Calculated properties

| formula | space group | case | method | volume [Å³/atom] | observed |
|---|---|---|---|---|---|
| Sn4PbS2Se3 | Imm2 | - | HSE06 | 27.2 | - |
| molybdenum | Ibam | - | HSE06 | 15.7 | Mo (Im-3m): volume 15.58 Å³/atom (diffraction) |
| Pb2ScNaO6 | R3 | +1% biaxial strain in the (10-10) plane | PBEsol | 13.5 | - |
| Ga3InPSb3 | P3m1 | - | r²SCAN | 28.1 | - |
| MgGa2TiO6 | R3 | - | MACE-MPA-0 (machine-learned potential) | 10.3 | - |
| HfSc2SrO6 | P-3m1 | - | PBEsol | 13.4 | - |
| epsilon-titanium monoxide | - | -2.4% biaxial strain in the (10-10) plane | r²SCAN | 9.9 | unstrained TiO (Fm-3m): volume 9.11 Å³/atom (diffraction) |
| Hf3BN | R3m | - | OFR2 | 14.8 | - |
| In2Ir3CoZr2 | C222 | +3% biaxial strain in the (010) plane | r²SCAN+rVV10 | 16.7 | - |
| PbMg2SiP4 | I-4 | - | PBEsol | 23.4 | - |
| Mg2SiO4 | Cmc21 | - | MS1 | 8.8 | Mg2SiO4 (Pnma): volume 10.36 Å³/atom (295 K, diffraction) |
| Sc4Pd3PtBi4 | P-43m | - | HSE06 | 22.5 | - |